Relaxed structures from a DFT study of interstitial Ru in Sb2Se3 (Pnma)

They can include metastable forms and reference structures, such as a clean host or a free molecule. Learned potentials proposed many of the starting structures, and made any amorphous part.

A periodic cell (RuSb24Se36, charge +2), relaxed in HSE06:
61
Lattice="0 0 -11.609 0 -11.9659 0 -12.0115 0 0" pbc="T T T"
Sb -4.346 -4.985 -11.243
Sb -4.469 -9.044 -11.09
Sb -4.496 -0.934 -11.102
Se -10.364 -9.239 -10.91
Se -10.433 -5.004 -10.92
Se -10.358 -0.757 -10.902
Ru -8.499 -10.983 -10.349
Se -6.751 -5.011 -10.233
Se -6.867 -9.065 -9.971
Se -6.878 -0.931 -9.968
Sb -11.803 -10.98 -9.517
Sb -11.462 -7.035 -9.528
Sb -11.476 -2.979 -9.5
Se -3.65 -7.028 -9.442
Se -3.664 -2.963 -9.448
Se -3.524 -10.98 -9.344
Se -9.595 -10.966 -8.03
Se -9.389 -6.999 -7.959
Se -9.384 -2.957 -7.959
Sb -5.658 -10.95 -7.777
Sb -5.68 -6.945 -7.709
Sb -5.683 -3 -7.7
Se -0.524 -4.966 -7.425
Se -0.599 -8.925 -7.235
Se -0.602 -1.01 -7.237
Se -4.422 -4.967 -6.466
Se -4.481 -8.906 -6.429
Se -4.485 -1.022 -6.427
Sb -10.248 -4.971 -6.234
Sb -10.27 -8.891 -6.139
Sb -10.269 -1.052 -6.147
Sb -1.689 -10.927 -5.404
Se -7.498 -11.029 -5.262
Sb -1.716 -6.92 -5.328
Sb -1.725 -2.971 -5.322
Se -7.524 -6.97 -5.161
Se -7.532 -3.09 -5.158
Se -11.387 -10.953 -4.302
Se -11.341 -6.94 -4.342
Se -11.348 -2.998 -4.339
Sb -6.328 -9.008 -3.958
Sb -6.327 -1.055 -3.951
Sb -6.372 -5.023 -3.731
Se -2.477 -8.907 -3.606
Se -2.488 -1 -3.604
Se -2.446 -4.959 -3.521
Se -8.606 -8.952 -2.48
Se -8.61 -1.075 -2.473
Se -8.555 -5.015 -2.233
Sb -0.395 -8.94 -1.99
Sb -0.4 -0.923 -1.995
Sb -0.364 -4.933 -1.855
Se -5.373 -10.989 -1.675
Se -5.452 -7.049 -1.488
Se -5.457 -2.966 -1.475
Sb -7.832 -10.997 -1.124
Se -1.592 -10.909 -0.674
Se -1.482 -6.955 -0.556
Se -1.485 -2.906 -0.564
Sb -7.782 -6.978 -0.421
Sb -7.8 -3.074 -0.424

A periodic cell (RuSb24Se36, charge +1, net moment 1 μB), relaxed in HSE06:
61
Lattice="0 0 -11.609 0 -11.9659 0 -12.0115 0 0" pbc="T T T"
Sb -4.353 -4.971 -11.246
Sb -4.468 -9.02 -11.097
Sb -4.497 -0.91 -11.113
Se -10.353 -9.244 -10.903
Se -10.44 -5.004 -10.92
Se -10.351 -0.766 -10.902
Ru -8.488 -10.981 -10.344
Se -6.752 -5.021 -10.226
Se -6.861 -9.066 -9.961
Se -6.868 -0.928 -9.971
Sb -11.796 -10.979 -9.52
Sb -11.476 -7.029 -9.535
Sb -11.481 -2.966 -9.527
Se -3.672 -2.958 -9.451
Se -3.643 -7.013 -9.446
Se -3.537 -10.96 -9.347
Se -9.584 -10.968 -8.026
Se -9.398 -6.988 -7.961
Se -9.401 -2.957 -7.957
Sb -5.662 -10.936 -7.75
Sb -5.671 -6.964 -7.692
Sb -5.673 -3.01 -7.68
Se -0.549 -4.974 -7.399
Se -0.605 -8.934 -7.237
Se -0.611 -1.009 -7.23
Se -4.464 -8.939 -6.421
Se -4.428 -4.976 -6.447
Se -4.477 -1.054 -6.412
Sb -10.257 -8.898 -6.168
Sb -10.265 -4.966 -6.221
Sb -10.28 -1.055 -6.143
Sb -1.697 -10.935 -5.396
Se -7.504 -11.005 -5.276
Sb -1.714 -6.913 -5.334
Sb -1.755 -2.98 -5.323
Se -7.524 -6.961 -5.172
Se -7.541 -3.081 -5.16
Se -11.392 -10.947 -4.287
Se -11.345 -6.943 -4.333
Se -11.365 -2.994 -4.326
Sb -6.337 -9.015 -3.991
Sb -6.319 -1.064 -3.993
Sb -6.364 -5.024 -3.761
Se -2.475 -8.911 -3.6
Se -2.496 -1 -3.593
Se -2.456 -4.958 -3.521
Se -8.598 -8.959 -2.476
Se -8.591 -1.076 -2.475
Se -8.536 -5.019 -2.235
Sb -0.388 -8.947 -2.004
Sb -0.392 -0.927 -2
Sb -0.358 -4.933 -1.867
Se -5.366 -10.979 -1.665
Se -5.453 -7.036 -1.493
Se -5.456 -2.952 -1.474
Sb -7.824 -11.001 -1.116
Se -1.576 -10.913 -0.661
Se -1.48 -6.954 -0.568
Se -1.478 -2.911 -0.562
Sb -7.77 -6.995 -0.402
Sb -7.798 -3.079 -0.437

A periodic cell (RuSb24Se36), relaxed in HSE06:
61
Lattice="0 0 -11.609 0 -11.9659 0 -12.0115 0 0" pbc="T T T"
Se -10.61 -9.112 -11.051
Sb -4.208 -0.933 -11.103
Se -10.573 -5.154 -11.01
Sb -4.277 -4.829 -11.037
Se -10.482 -1.154 -10.978
Sb -4.227 -8.837 -10.947
Se -6.636 -0.864 -10.268
Se -6.611 -8.96 -9.97
Se -6.603 -4.902 -9.89
Sb -11.65 -11.154 -9.613
Sb -11.763 -7.094 -9.634
Sb -11.675 -3.127 -9.639
Se -3.48 -10.993 -9.268
Se -3.492 -2.786 -9.282
Se -3.425 -7.009 -9.162
Se -9.631 -7.126 -8.106
Se -9.57 -3.152 -8.059
Se -9.521 -11.063 -8.043
Sb -5.702 -10.984 -7.79
Sb -5.687 -6.914 -7.801
Sb -5.675 -2.91 -7.747
Se -0.738 -5.111 -7.355
Se -0.661 -9.088 -7.304
Se -0.627 -1.131 -7.344
Se -4.503 -4.872 -6.474
Se -4.469 -9.131 -6.382
Se -4.445 -0.953 -6.358
Sb -10.37 -5.167 -6.307
Sb -10.318 -1.15 -6.257
Sb -10.328 -9.121 -6.238
Sb -1.813 -7.11 -5.483
Se -7.714 -6.693 -5.475
Sb -1.745 -11.094 -5.387
Sb -1.753 -3.111 -5.378
Se -7.613 -2.883 -5.241
Se -7.208 -10.846 -5.095
Se -11.369 -11.094 -4.357
Se -11.508 -7.135 -4.378
Se -11.397 -3.112 -4.346
Ru -5.038 -9.958 -4.144
Sb -6.546 -4.873 -3.979
Sb -6.12 -0.92 -4.031
Se -2.63 -9.174 -3.654
Se -2.547 -5.088 -3.635
Se -2.474 -1.107 -3.591
Sb -6.344 -8.015 -3.524
Se -8.406 -0.964 -2.301
Se -8.498 -8.729 -2.218
Se -8.508 -4.972 -2.158
Sb -0.433 -5.091 -2.055
Sb -0.353 -1.095 -2.015
Sb -0.43 -9.077 -1.8
Se -5.247 -10.759 -1.704
Se -5.27 -3.053 -1.356
Se -5.295 -6.836 -1.069
Sb -7.632 -10.881 -0.712
Se -1.672 -7.046 -0.686
Se -1.545 -3.073 -0.694
Se -1.581 -11.105 -0.624
Sb -7.693 -2.816 -0.47
Sb -7.747 -6.846 -0.238

A periodic cell (RuSb24Se36, charge -1, net moment 1 μB), relaxed in HSE06 with forces of up to 0.11 eV/Å left:
61
Lattice="0 0 -11.609 0 -11.9659 0 -12.0115 0 0" pbc="T T T"
Ru -5.685 -11.209 -11.251
Sb -4.222 -8.907 -11.173
Sb -4.209 -4.99 -11.036
Se -10.512 -8.979 -10.905
Se -10.474 -5.041 -10.939
Se -10.598 -1.094 -10.925
Se -6.588 -8.989 -10.105
Se -6.62 -4.992 -10.082
Se -6.928 -0.983 -9.862
Sb -11.694 -11 -9.589
Sb -11.683 -6.993 -9.597
Sb -11.726 -3.087 -9.603
Se -3.645 -10.996 -9.504
Se -3.574 -2.799 -9.52
Se -3.405 -6.824 -9.259
Se -9.546 -10.989 -8.04
Se -9.536 -7.005 -8.035
Se -9.579 -3.037 -8.047
Sb -5.695 -2.774 -7.938
Sb -5.6 -10.862 -7.714
Sb -5.548 -6.886 -7.641
Se -0.631 -8.993 -7.272
Se -0.637 -1.015 -7.288
Se -0.627 -4.994 -7.228
Se -4.364 -8.916 -6.395
Se -4.492 -4.872 -6.401
Se -4.484 -0.927 -6.436
Sb -10.276 -9.007 -6.258
Sb -10.283 -1.055 -6.265
Sb -10.249 -5.048 -6.212
Sb -1.722 -6.946 -5.362
Sb -1.703 -3.013 -5.364
Sb -1.704 -10.944 -5.331
Se -7.54 -6.952 -5.203
Se -7.658 -2.993 -5.162
Se -7.513 -10.981 -5.115
Se -11.354 -7.009 -4.353
Se -11.357 -10.987 -4.311
Se -11.355 -2.999 -4.321
Sb -6.477 -4.988 -3.916
Sb -6.314 -9.076 -3.656
Sb -6.435 -0.99 -3.746
Se -2.428 -8.948 -3.552
Se -2.421 -4.995 -3.558
Se -2.453 -1.019 -3.577
Se -8.49 -9.028 -2.187
Se -8.508 -4.978 -2.166
Se -8.545 -1.006 -2.144
Se -5.045 -10.973 -1.974
Sb -0.313 -8.936 -1.957
Sb -0.252 -5.024 -2.015
Sb -0.333 -0.992 -2.001
Se -5.364 -6.989 -1.49
Se -5.422 -2.972 -1.392
Se -1.459 -3.058 -0.714
Se -1.474 -10.919 -0.637
Se -1.492 -6.944 -0.643
Sb -7.726 -6.948 -0.48
Sb -8.148 -11.032 -0.366
Sb -7.704 -2.926 -0.147
Sb -4.004 -1.115 -0.119

A periodic cell (RuSb24Se36, charge -2), relaxed in HSE06:
61
Lattice="0 0 -11.609 0 -11.9659 0 -12.0115 0 0" pbc="T T T"
Sb -7.945 -6.832 -11.366
Sb -4.804 -5.86 -11.36
Sb -4.272 -1.193 -11.084
Se -10.612 -9.012 -10.991
Sb -3.591 -8.871 -11.042
Se -10.658 -4.966 -10.969
Se -10.564 -1.019 -10.978
Se -6.615 -0.997 -10.041
Se -6.774 -4.916 -9.871
Se -6.847 -8.948 -9.82
Sb -11.766 -11.004 -9.648
Sb -11.763 -7 -9.627
Sb -11.782 -2.964 -9.611
Se -3.477 -3.044 -9.398
Se -3.538 -10.922 -9.316
Se -3.438 -6.936 -9.195
Se -9.607 -10.965 -8.119
Se -9.616 -6.977 -8.088
Se -9.581 -3.014 -8.122
Sb -5.715 -10.912 -7.831
Sb -5.689 -6.96 -7.732
Sb -5.518 -2.932 -7.748
Se -0.682 -8.959 -7.315
Se -0.666 -4.989 -7.326
Se -0.639 -0.973 -7.333
Se -4.537 -8.943 -6.373
Se -4.451 -4.948 -6.39
Se -4.506 -0.917 -6.38
Sb -10.323 -9.032 -6.3
Sb -10.31 -4.978 -6.303
Sb -10.23 -1.036 -6.303
Sb -1.716 -10.984 -5.41
Sb -1.747 -6.931 -5.371
Sb -1.744 -2.921 -5.424
Se -7.786 -11.034 -5.283
Se -7.613 -7.026 -5.183
Se -7.696 -2.9 -5.237
Se -11.351 -10.974 -4.397
Se -11.392 -6.954 -4.357
Se -11.37 -2.98 -4.431
Sb -6.309 -8.978 -3.962
Sb -6.581 -0.983 -3.972
Sb -6.403 -5.129 -3.688
Se -2.429 -9.008 -3.631
Se -2.464 -4.891 -3.63
Se -2.445 -0.98 -3.606
Se -4.918 -7.085 -2.545
Se -8.559 -0.898 -2.155
Sb -0.325 -8.938 -2.025
Se -8.441 -5.097 -2.019
Sb -0.357 -4.872 -2.03
Sb -0.301 -0.993 -2.017
Se -8.153 -8.715 -1.944
Se -5.412 -2.999 -1.462
Se -5.256 -10.662 -1.347
Se -1.508 -10.962 -0.747
Se -1.538 -6.899 -0.745
Se -1.571 -2.896 -0.698
Ru -5.872 -8.213 -0.504
Sb -7.778 -2.89 -0.515
Sb -7.601 -10.809 -0.309

A periodic cell (RuSb24Se36, charge +4, net moment 2 μB), relaxed in HSE06 with forces of up to 0.10 eV/Å left:
61
Lattice="0 0 -11.609 0 -11.9659 0 -12.0115 0 0" pbc="T T T"
Sb -4.318 -4.94 -11.229
Sb -4.466 -9.006 -11.065
Sb -4.467 -0.889 -11.076
Se -10.307 -9.232 -10.906
Se -10.432 -5.035 -10.921
Se -10.267 -0.773 -10.918
Ru -8.488 -10.965 -10.355
Se -6.728 -4.969 -10.215
Se -6.87 -9.087 -9.913
Se -6.845 -0.822 -9.884
Sb -11.706 -11.002 -9.475
Sb -11.484 -7.009 -9.476
Sb -11.466 -3.046 -9.459
Se -3.653 -7.016 -9.42
Se -3.653 -2.911 -9.425
Se -3.509 -10.938 -9.326
Se -9.516 -10.992 -8.024
Se -9.36 -7.04 -7.973
Se -9.345 -2.991 -7.971
Sb -5.615 -10.915 -7.683
Sb -5.675 -6.923 -7.667
Sb -5.674 -2.959 -7.667
Se -0.471 -4.994 -7.519
Se -0.584 -8.977 -7.268
Se -0.58 -1.046 -7.262
Se -4.416 -4.933 -6.463
Se -4.443 -8.852 -6.38
Se -4.441 -0.994 -6.395
Sb -10.195 -5.025 -6.279
Sb -10.273 -8.919 -6.131
Sb -10.266 -1.122 -6.125
Sb -1.651 -10.995 -5.416
Sb -1.703 -6.989 -5.279
Sb -1.703 -3.017 -5.271
Se -7.473 -10.981 -5.24
Se -7.52 -6.91 -5.13
Se -7.521 -3.055 -5.14
Se -11.303 -6.968 -4.359
Se -11.354 -11 -4.308
Se -11.304 -3.047 -4.347
Sb -6.3 -8.955 -3.937
Sb -6.295 -1.018 -3.946
Sb -6.318 -4.979 -3.749
Se -2.457 -8.954 -3.602
Se -2.463 -1.046 -3.593
Se -2.413 -5.007 -3.508
Se -8.604 -8.905 -2.483
Se -8.595 -1.051 -2.48
Se -8.512 -4.96 -2.208
Sb -0.373 -8.995 -1.981
Sb -0.367 -0.984 -1.983
Sb -0.328 -4.992 -1.807
Se -5.352 -10.955 -1.684
Se -5.417 -7.013 -1.474
Se -5.402 -2.916 -1.458
Sb -7.813 -10.959 -1.167
Se -1.573 -10.968 -0.669
Se -1.482 -2.959 -0.566
Se -1.476 -7.013 -0.548
Sb -7.75 -6.904 -0.418
Sb -7.75 -3.041 -0.429

A periodic cell (RuSb24Se36), relaxed in HSE06:
61
Lattice="0 0 -11.609 0 -11.9659 0 -12.0115 0 0" pbc="T T T"
Sb -4.284 -8.907 -11.211
Sb -4.227 -0.911 -11.193
Sb -4.218 -4.929 -11.108
Se -10.22 -1.344 -11.133
Se -10.336 -8.781 -11.016
Se -10.518 -5.034 -10.93
Ru -10.201 -11.06 -10.342
Se -6.621 -8.916 -10.112
Se -6.572 -4.941 -10.058
Se -6.587 -0.975 -10.139
Sb -11.922 -2.941 -9.926
Sb -0.59 -11.673 -9.791
Sb -11.751 -7.006 -9.712
Se -3.581 -10.892 -9.372
Se -3.444 -6.943 -9.354
Se -3.44 -2.932 -9.357
Se -9.33 -10.994 -8.147
Se -9.579 -6.985 -8.053
Se -9.628 -2.982 -8.09
Sb -5.561 -6.901 -7.779
Sb -5.563 -2.93 -7.766
Sb -5.685 -10.893 -7.663
Se -0.665 -9.051 -7.278
Se -0.658 -4.984 -7.204
Se -0.618 -0.961 -7.136
Sb -10.293 -8.957 -6.352
Se -4.442 -8.916 -6.41
Se -4.443 -4.909 -6.399
Sb -10.175 -1.033 -6.381
Se -4.428 -0.9 -6.419
Sb -10.257 -4.95 -6.317
Sb -1.676 -6.997 -5.404
Sb -1.702 -10.96 -5.332
Sb -1.703 -3.072 -5.31
Se -7.498 -10.968 -5.133
Se -7.52 -7.003 -5.144
Se -7.497 -2.959 -5.134
Se -11.327 -7.035 -4.352
Se -11.345 -2.976 -4.288
Se -11.395 -10.958 -4.193
Sb -6.371 -8.95 -3.761
Sb -6.41 -4.993 -3.765
Sb -6.328 -0.997 -3.789
Se -2.485 -8.934 -3.518
Se -2.403 -5.031 -3.544
Se -2.478 -1.031 -3.529
Se -8.488 -8.969 -2.164
Se -8.531 -4.958 -2.214
Se -8.442 -0.955 -2.175
Sb -0.245 -0.975 -2.216
Sb -0.308 -8.922 -2.085
Sb -0.263 -5.024 -1.961
Se -5.36 -6.923 -1.486
Se -5.265 -2.968 -1.513
Se -5.347 -10.923 -1.418
Se -1.465 -10.969 -0.732
Se -1.438 -2.996 -0.665
Se -1.494 -6.951 -0.612
Sb -7.729 -6.977 -0.422
Sb -7.62 -2.975 -0.434
Sb -7.73 -10.973 -0.314

A periodic cell (RuSb24Se36, charge +3, net moment 1 μB), relaxed in DD-RSH-CAM with forces of up to 0.12 eV/Å left:
61
Lattice="0 0 -11.609 0 -11.9659 0 -12.0115 0 0" pbc="T T T"
Sb -4.338 -4.984 -11.238
Sb -4.452 -9.039 -11.109
Sb -4.478 -0.938 -11.12
Se -10.344 -9.235 -10.903
Se -10.456 -5.007 -10.923
Se -10.342 -0.759 -10.908
Ru -8.511 -10.984 -10.37
Se -6.757 -5.009 -10.229
Se -6.87 -9.084 -9.969
Se -6.874 -0.893 -9.949
Sb -11.801 -10.98 -9.477
Sb -11.503 -6.995 -9.483
Sb -11.516 -3.017 -9.463
Se -3.651 -7.031 -9.435
Se -3.666 -2.957 -9.44
Se -3.524 -10.975 -9.35
Se -9.576 -10.971 -8.028
Se -9.38 -7.004 -7.971
Se -9.383 -2.961 -7.975
Sb -5.651 -10.949 -7.735
Sb -5.693 -6.94 -7.698
Sb -5.7 -3.006 -7.688
Se -0.508 -4.977 -7.486
Se -0.601 -8.928 -7.253
Se -0.604 -1.014 -7.257
Se -4.431 -4.964 -6.452
Se -4.471 -8.888 -6.404
Se -4.477 -1.029 -6.411
Sb -10.22 -4.978 -6.252
Sb -10.272 -8.884 -6.126
Sb -10.271 -1.065 -6.138
Sb -1.696 -10.934 -5.41
Se -7.497 -11.025 -5.261
Sb -1.736 -6.934 -5.302
Sb -1.745 -2.968 -5.295
Se -7.532 -6.956 -5.161
Se -7.541 -3.093 -5.164
Se -11.386 -10.959 -4.304
Se -11.336 -6.937 -4.35
Se -11.344 -3.011 -4.348
Sb -6.312 -8.996 -3.967
Sb -6.31 -1.059 -3.965
Sb -6.348 -5.018 -3.747
Se -2.48 -8.917 -3.597
Se -2.498 -0.996 -3.594
Se -2.455 -4.964 -3.508
Se -8.621 -8.94 -2.496
Se -8.624 -1.081 -2.498
Se -8.56 -5.009 -2.237
Sb -0.379 -8.945 -1.987
Sb -0.385 -0.927 -1.996
Sb -0.354 -4.933 -1.828
Se -5.356 -10.986 -1.692
Se -5.45 -7.045 -1.495
Se -5.451 -2.959 -1.476
Sb -7.822 -10.996 -1.184
Se -1.577 -10.914 -0.663
Se -1.496 -2.897 -0.561
Se -1.488 -6.963 -0.55
Sb -7.794 -6.964 -0.434
Sb -7.812 -3.086 -0.442

A periodic cell (RuSb24Se36, charge +2), relaxed in DD-RSH-CAM:
61
Lattice="0 0 -11.609 0 -11.9659 0 -12.0115 0 0" pbc="T T T"
Sb -4.339 -4.986 -11.243
Sb -4.461 -9.044 -11.09
Sb -4.488 -0.936 -11.102
Se -10.368 -9.234 -10.915
Se -10.433 -5.005 -10.927
Se -10.363 -0.764 -10.907
Ru -8.503 -10.984 -10.349
Se -6.752 -5.011 -10.226
Se -6.866 -9.065 -9.968
Se -6.876 -0.933 -9.964
Sb -11.815 -10.98 -9.522
Sb -11.477 -7.034 -9.529
Sb -11.491 -2.98 -9.501
Se -3.64 -7.028 -9.435
Se -3.654 -2.964 -9.442
Se -3.512 -10.982 -9.339
Se -9.599 -10.966 -8.031
Se -9.388 -6.998 -7.965
Se -9.384 -2.959 -7.966
Sb -5.663 -10.95 -7.776
Sb -5.688 -6.942 -7.706
Sb -5.691 -3.003 -7.696
Se -0.531 -4.966 -7.427
Se -0.603 -8.924 -7.24
Se -0.606 -1.009 -7.242
Se -4.421 -4.965 -6.455
Se -4.477 -8.904 -6.423
Se -4.482 -1.021 -6.422
Sb -10.243 -4.971 -6.232
Sb -10.264 -8.893 -6.14
Sb -10.263 -1.05 -6.148
Sb -1.696 -10.927 -5.402
Se -7.499 -11.031 -5.27
Sb -1.722 -6.92 -5.326
Sb -1.731 -2.973 -5.322
Se -7.525 -6.97 -5.169
Se -7.533 -3.092 -5.166
Se -11.385 -10.954 -4.297
Se -11.339 -6.941 -4.335
Se -11.346 -2.998 -4.333
Sb -6.317 -9.007 -3.964
Sb -6.315 -1.057 -3.957
Sb -6.362 -5.023 -3.732
Se -2.481 -8.908 -3.598
Se -2.493 -0.998 -3.597
Se -2.454 -4.959 -3.513
Se -8.612 -8.947 -2.487
Se -8.616 -1.079 -2.482
Se -8.561 -5.015 -2.24
Sb -0.384 -8.94 -1.986
Sb -0.39 -0.92 -1.991
Sb -0.353 -4.93 -1.851
Se -5.368 -10.989 -1.684
Se -5.447 -7.05 -1.494
Se -5.451 -2.965 -1.482
Sb -7.833 -10.997 -1.134
Se -1.595 -10.907 -0.666
Se -1.486 -2.902 -0.556
Se -1.482 -6.953 -0.548
Sb -7.787 -6.98 -0.422
Sb -7.805 -3.071 -0.425

A periodic cell (RuSb24Se36, charge +1, net moment 1 μB), relaxed in DD-RSH-CAM:
61
Lattice="0 0 -11.609 0 -11.9659 0 -12.0115 0 0" pbc="T T T"
Sb -4.345 -4.972 -11.248
Sb -4.46 -9.02 -11.1
Sb -4.49 -0.913 -11.112
Se -10.359 -9.24 -10.909
Se -10.44 -5.005 -10.927
Se -10.357 -0.772 -10.907
Ru -8.494 -10.984 -10.343
Se -6.751 -5.022 -10.218
Se -6.861 -9.067 -9.958
Se -6.868 -0.932 -9.966
Sb -11.81 -10.979 -9.525
Sb -11.493 -7.028 -9.535
Sb -11.494 -2.966 -9.524
Se -3.636 -7.014 -9.44
Se -3.661 -2.959 -9.445
Se -3.527 -10.959 -9.341
Se -9.586 -10.969 -8.029
Se -9.397 -6.985 -7.968
Se -9.398 -2.956 -7.963
Sb -5.668 -10.935 -7.749
Sb -5.683 -6.959 -7.689
Sb -5.68 -3.012 -7.676
Se -0.553 -4.974 -7.405
Se -0.609 -8.932 -7.245
Se -0.614 -1.009 -7.235
Se -4.462 -8.936 -6.416
Se -4.427 -4.977 -6.437
Se -4.474 -1.054 -6.407
Sb -10.25 -8.899 -6.169
Sb -10.258 -4.965 -6.219
Sb -10.273 -1.052 -6.142
Sb -1.705 -10.935 -5.394
Se -7.503 -11.007 -5.285
Sb -1.721 -6.914 -5.331
Sb -1.763 -2.981 -5.322
Se -7.524 -6.962 -5.178
Se -7.543 -3.081 -5.167
Se -11.39 -10.946 -4.282
Se -11.342 -6.943 -4.327
Se -11.364 -2.993 -4.32
Sb -6.322 -9.015 -3.997
Sb -6.306 -1.067 -3.997
Sb -6.353 -5.025 -3.762
Se -2.479 -8.913 -3.591
Se -2.502 -0.997 -3.586
Se -2.464 -4.959 -3.512
Se -8.604 -8.957 -2.482
Se -8.598 -1.078 -2.482
Se -8.541 -5.02 -2.241
Sb -0.376 -8.947 -2
Sb -0.383 -0.923 -1.998
Sb -0.347 -4.931 -1.863
Se -5.361 -10.981 -1.678
Se -5.45 -7.037 -1.5
Se -5.451 -2.95 -1.481
Sb -7.823 -11.002 -1.126
Se -1.579 -10.912 -0.652
Se -1.479 -6.952 -0.56
Se -1.477 -2.906 -0.555
Sb -7.777 -6.997 -0.401
Sb -7.803 -3.078 -0.436

A periodic cell (RuSb24Se36), relaxed in DD-RSH-CAM:
61
Lattice="0 0 -11.609 0 -11.9659 0 -12.0115 0 0" pbc="T T T"
Se -10.603 -9.115 -11.054
Sb -4.207 -0.935 -11.12
Sb -4.223 -8.839 -10.953
Se -10.573 -5.16 -11.015
Sb -4.261 -4.834 -11.035
Se -10.478 -1.156 -10.984
Se -6.639 -0.863 -10.272
Se -6.612 -8.962 -9.965
Se -6.603 -4.896 -9.896
Sb -11.657 -11.156 -9.612
Sb -11.775 -7.097 -9.631
Sb -11.681 -3.128 -9.637
Se -3.476 -10.996 -9.272
Se -3.485 -2.789 -9.285
Se -3.421 -7.001 -9.166
Se -9.628 -7.129 -8.109
Se -9.562 -3.15 -8.062
Se -9.513 -11.063 -8.046
Sb -5.707 -10.985 -7.787
Sb -5.695 -6.915 -7.8
Sb -5.677 -2.906 -7.75
Se -0.739 -5.109 -7.363
Se -0.662 -9.089 -7.304
Se -0.627 -1.129 -7.346
Se -4.504 -4.869 -6.464
Se -4.472 -9.118 -6.384
Sb -10.366 -5.169 -6.307
Sb -10.31 -1.148 -6.256
Se -4.442 -0.95 -6.348
Sb -10.321 -9.123 -6.237
Sb -1.819 -7.111 -5.475
Se -7.719 -6.689 -5.487
Sb -1.752 -11.095 -5.384
Sb -1.757 -3.111 -5.378
Se -7.617 -2.881 -5.247
Se -7.205 -10.845 -5.095
Se -11.367 -11.096 -4.354
Se -11.502 -7.134 -4.377
Se -11.394 -3.113 -4.344
Ru -5.043 -9.945 -4.151
Sb -6.536 -4.878 -3.975
Sb -6.141 -0.939 -4.022
Se -2.629 -9.168 -3.649
Se -2.55 -5.087 -3.63
Se -2.475 -1.108 -3.586
Sb -6.347 -8.001 -3.522
Se -8.424 -0.967 -2.302
Se -8.503 -8.726 -2.22
Se -8.516 -4.974 -2.158
Sb -0.42 -5.089 -2.053
Sb -0.336 -1.094 -2.016
Sb -0.416 -9.074 -1.798
Se -5.251 -10.767 -1.708
Se -5.272 -3.053 -1.366
Se -5.296 -6.84 -1.068
Sb -7.638 -10.886 -0.707
Se -1.672 -7.044 -0.681
Se -1.542 -3.07 -0.687
Se -1.578 -11.103 -0.62
Sb -7.7 -2.826 -0.468
Sb -7.752 -6.844 -0.226

A periodic cell (RuSb24Se36, charge -1, net moment 1 μB), relaxed in DD-RSH-CAM:
61
Lattice="0 0 -11.609 0 -11.9659 0 -12.0115 0 0" pbc="T T T"
Ru -5.708 -11.207 -11.227
Sb -4.205 -8.873 -11.154
Sb -4.215 -4.975 -11.059
Se -10.476 -5.043 -10.953
Se -10.51 -8.984 -10.913
Se -10.597 -1.097 -10.931
Se -6.596 -8.979 -10.115
Se -6.625 -4.995 -10.081
Se -6.936 -0.995 -9.85
Sb -11.708 -11.001 -9.589
Sb -11.69 -6.994 -9.599
Sb -11.74 -3.091 -9.605
Se -3.622 -10.982 -9.504
Se -3.567 -2.808 -9.511
Se -3.417 -6.848 -9.275
Se -9.578 -3.04 -8.052
Se -9.542 -10.988 -8.042
Se -9.528 -7.006 -8.041
Sb -5.705 -2.785 -7.935
Sb -5.601 -10.873 -7.716
Sb -5.573 -6.903 -7.637
Se -0.633 -8.992 -7.272
Se -0.641 -1.017 -7.289
Se -0.631 -4.992 -7.228
Se -4.364 -8.921 -6.388
Se -4.488 -4.889 -6.405
Se -4.475 -0.932 -6.435
Sb -10.269 -9.006 -6.258
Sb -10.275 -1.055 -6.268
Sb -10.244 -5.046 -6.215
Sb -1.728 -6.949 -5.356
Sb -1.709 -3.013 -5.362
Sb -1.71 -10.944 -5.333
Se -7.534 -6.962 -5.208
Se -7.649 -2.988 -5.178
Se -7.5 -10.979 -5.123
Se -11.352 -10.987 -4.313
Se -11.351 -7.009 -4.348
Se -11.352 -3.002 -4.321
Sb -6.468 -4.982 -3.923
Sb -6.301 -9.073 -3.65
Sb -6.407 -0.982 -3.744
Se -2.43 -4.994 -3.552
Se -2.456 -1.017 -3.576
Se -2.431 -8.949 -3.548
Se -8.493 -9.03 -2.19
Se -8.517 -4.972 -2.178
Se -8.54 -1.011 -2.156
Se -5.033 -10.962 -1.95
Sb -0.302 -8.936 -1.956
Sb -0.245 -5.02 -2.016
Sb -0.321 -0.99 -2.001
Se -5.365 -6.971 -1.494
Se -5.417 -2.972 -1.388
Se -1.466 -3.05 -0.707
Se -1.473 -10.92 -0.627
Se -1.489 -6.944 -0.632
Sb -7.736 -6.945 -0.479
Sb -8.162 -11.041 -0.367
Sb -7.72 -2.931 -0.157
Sb -4.01 -1.103 -0.099
